DFT results

Within DFT (PBE), a neutral tungsten vacancy defect (site 3 of 3) in ordered W0.75Mo0.25Se2 (space group #25) (24-atom cell) (remark: doubtful: the moment doesn't fit the electron count, so bands are partly filled on this k-mesh) is found to have a net spin moment of the cell of 0.721 μB and a largest spin moment on one atom of 0.141 μB.
A neutral lanthanum vacancy defect in La2Si3O9 (space group #176) (28-atom cell, from the pure elements) was studied in DFT (PBE) (remark: doubtful: it includes the strain energy of another functional's geometry), where its defect formation energy equals 14.76 eV.
Within HSE03, a neutral germanium vacancy defect in a sheet of GeS (germanium monosulfide) (32-atom cell) is found to have a calculated widest gap near the Fermi level of 1.709 eV and a calculated gap between filled and empty levels of 0.586 eV.
Experimentally, CrSi2 (C40, P6222) has a work function of 3.9 eV. Within DFT (r2SCAN), the (0001) surface of C40 CrSi2 (space group P6222) (8.4 Å film) is found to have a work function of 4.19 eV.
Within DFT (PBEsol), the (11-20) facet of ordered W0.25Mo0.75N (space group #187) (7.1 Å film) is found to have a mean distance to the nearest neighbour of 2.084 Å, a distance between the film's outermost nuclei of 5.539 Å and a shortest distance between two atoms of 2.027 Å.
Within PET-MAD-S 1.6 (machine-learned potential), a neutral tantalum vacancy defect in a sheet of ordered Ta0.5Nb0.5SSe (36-atom cell, from the pure elements) is found to have a defect formation energy of 3.57 eV.
Within PBE+D3, ordered Sn0.25Ge0.5Si0.25O2 (space group #3) is found to have a calculated widest gap near the Fermi level of 2.142 eV and a calculated gap between filled and empty levels of 2.142 eV.
A neutral gallium vacancy defect (next to 8 Co and 6 Ga) in IrCo2Ga3 (space group #123) (24-atom cell) was studied in DFT (PBEsol), where its density of states within about 0.4 eV of the Fermi level equals 0.464 states/eV per atom, its net spin moment of the cell equals 0.000 μB and its largest spin moment on one atom equals 0.000 μB.
The (11-20) facet of ordered In0.5Ga0.5Sb0.5As0.5 (space group #160) (8.8 Å film) was studied in PBE+D3(BJ), where its electron affinity equals 3.91 eV.
A (0001) slab of TaMo4 (about 14 Å thick ({111} on the underlying cubic axes), with Re for the outermost Mo) was studied in DFT (PBEsol), where its mean distance to the nearest neighbour equals 2.606 Å, its height between the outermost atoms equals 12.00 Å and its distance from a replaced site to the nearest atom of the rest of the film equals 2.401 Å.
The (010) facet of NbWMo2 (space group #65) (4.5 Å film) was studied in DFT (PBE), where its work function equals 4.66 eV.
Within GFN1-xTB (tight binding), Ga4Al2As3P3 (space group #1) is found to have a shear modulus (Hill average) of 34.27 GPa, a Young's modulus (Hill average) of 86.71 GPa, a highest zone-centre vibration of the computed cell of 388.9 cm⁻¹, an energy of mixing from Ga2AlP3 and Ga2AlAs3 in the Cc structure of -23.61 meV/atom, a Poisson's ratio (Hill average) of 0.265 and a Vickers hardness (empirical estimate) of 5.175 GPa.
When WTe2 (Pmn21) is measured, the work function is 4.9 eV ((001) face, laser ARPES). Within PBE+rVV10L, a 2D sheet of Td-tungsten ditelluride (3 layers) is found to have a work function of 4.40 eV.
Within SevenNet-0+D3(BJ) (machine-learned potential), a neutral barium vacancy defect (site 2 of 2) in Ba3ZrTi2O9 (space group #35) (30-atom cell, from the pure elements) is found to have a defect formation energy of 8.70 eV.
An arsenic atom occupying a silicon lattice site (site 3 of 4) in CoNi3Si8 (space group #166) (12.5% As) was studied in DFT (PBEsol), where its density of states within about 0.4 eV of the Fermi level equals 0.315 states/eV per atom.
The (110) facet of B2 AlRu (space group #221) (6.3 Å film) was studied in DFT (PBE), where its work function equals 4.57 eV.